{"formula": "orthorhombic C3H20N4Te10", "sg": "Fmm2", "xc": "r2SCAN+rVV10", "volume [Å³ per atom]": 18}
{"formula": "87R-SiC", "sg": "R3m", "case": "(11-20)-plane biaxial strain: -2.4%", "xc": "PET-OMat-S+D3(BJ) (machine-learned potential)", "volume [Å³ per atom]": 10, "expt.": "unstrained SiC (R3m): volume 10.36 Å³/atom (diffraction)"}